Within HSE06 hybrid DFT, AlIn2ScN4 in P2/m, monoclinic is found to have a theoretical width of the largest electronic gap close to EF of 2.076 eV and a theoretical energy gap between occupied and unoccupied states of 2.076 eV.

A neutral tin vacancy (next to 4 Ge) in ordered Sn0.25Si0.25Ge0.5 in Amm2, orthorhombic (calculated in a cell of 32 atoms) was studied in HSE12 (remark: doubtful: the cell, or its vacuum, may be too small for this result), where its theoretical width of the largest electronic gap close to EF equals 0.244 eV and its theoretical energy gap between occupied and unoccupied states equals 0.244 eV.

A neutral indium vacancy (site 3 of 3) in Al4In3P6As in Cm, monoclinic (calculated in a cell of 42 atoms) was studied in DD-r²SCANH, where its theoretical width of the largest electronic gap close to EF equals 1.128 eV and its highest spin magnetic moment among all atomic sites equals 0.338 μB.

Silicon on the aluminum site in AlSCl in P21/m, monoclinic (1/8 substitution) was studied in mTASK, where its theoretical width of the largest electronic gap close to EF equals 2.856 eV and its theoretical energy gap between occupied and unoccupied states equals 1.787 eV.

Within HSE06+D3(BJ), a neutral sulfur vacancy (site 3 of 3) in Zr2Hf2S3Se5 in P1, triclinic (calculated in a cell of 24 atoms) (remark: doubtful: the moment doesn't fit the electron count, so bands are partly filled on this k-mesh) is found to have a theoretical width of the largest electronic gap close to EF of 0.211 eV, a theoretical energy gap between occupied and unoccupied states of 0.000 eV, a total spin moment ms of the cell of 1.5 μB and a highest spin magnetic moment among all atomic sites of 0.323 μB.

A neutral zinc vacancy in ordered Mg0.5Zn0.5O in P63mc, hexagonal (calculated in a cell of 32 atoms) was studied in MS1, where its theoretical width of the largest electronic gap close to EF equals 1.736 eV and its theoretical energy gap between occupied and unoccupied states equals 0.173 eV. Experimentally, Mg0.5Zn0.5O (alloy, P63mc) has a band gap of 4.5 eV (film).

P substituting for S (site 4 of 4) in weissbergite (TlSbS2) in P-1 (1 in 16) was studied in HSE06 hybrid DFT, where its theoretical width of the largest electronic gap close to EF equals 0.922 eV and its theoretical energy gap between occupied and unoccupied states equals 0.000 eV. Measurements on undoped TlSbS2 (P-1) find a band gap of 1.67 eV (direct).

Selenium on the chlorine site in VBaO3Cl in Pnma, orthorhombic (1/8 substitution) was studied in DSH, where its theoretical width of the largest electronic gap close to EF equals 2.983 eV, its theoretical energy gap between occupied and unoccupied states equals 2.983 eV, its total spin moment ms of the cell equals 1 μB and its highest spin magnetic moment among all atomic sites equals 0.728 μB.